Computed values

Formula & Space group & System & Functional & Average volume per atom [Å³ per atom] & expt. \\
\hline
OsNb$_{11}$ & Immm, No. 71 & - & SevenNet-0 (machine-learned potential) & 17.9 & - \\
Ac$_{2}$Ba$_{2}$O$_{4}$IBr & Amm2, No. 38 & - & DFT (r2SCAN) & 26.5 & - \\
Au2Zn3 & P-3m1 & - & hybrid DFT (HSE06) & 17.6 & - \\
WTa$_{4}$ & R$\bar{3}$m, No. 166 & -1.5% [11$\bar{2}$0] uniaxial strain & DFT (r2SCAN) & 17.5 & - \\
MgLaRu2Ge2 & P4mm & - & hybrid DFT (HSE06) & 19.8 & - \\
MoNb$_{5}$ & Cmmm, No. 65 & -2.4% [010] uniaxial strain & r²SCAN+SOC & 17.5 & - \\
GaZnSc$_{2}$ & Fm$\bar{3}$m, No. 225 & - & DFT (PBEsol) & 18.0 & - \\
MgCu$_{2}$O$_{4}$ & I4$_{1}$/amd, No. 141 & - & r²SCAN+D4 & 11.1 & - \\
Li$_{2}$SiSe$_{3}$ & Cc, No. 9 & - & hybrid DFT (HSE06) & 22.9 & - \\
InSeF & C2/m, No. 12 & - & rVV10 & 21.9 & - \\
Ba2PtCu & Amm2 & - & MACE-MPA-0 (machine-learned potential) & 31.4 & - \\
NiCuGe$_{3}$O$_{8}$ & Cm, No. 8 & (100) in-plane biaxial strain of -2.25% & DFT (r2SCAN) & 10.0 & - \\
ε-FeSi-type NiSi & - & -2.4% [001] uniaxial strain & DFT (PBEsol) & 11.1 & unstrained NiSi (Pnma): volume 12.10 Å³/atom (diffraction) \\
Ga$_{3}$BN$_{3}$As & P3m1, No. 156 & - & hybrid DFT (HSE06) & 12.0 & - \\
Y2ZnAl3 & P3m1 & - & DFT (PBEsol) & 20.3 & - \\
NiCaN & P4$_{2}$/mmc, No. 131 & - & SOGGA & 14.2 & volume 14.98 Å³/atom (diffraction) \\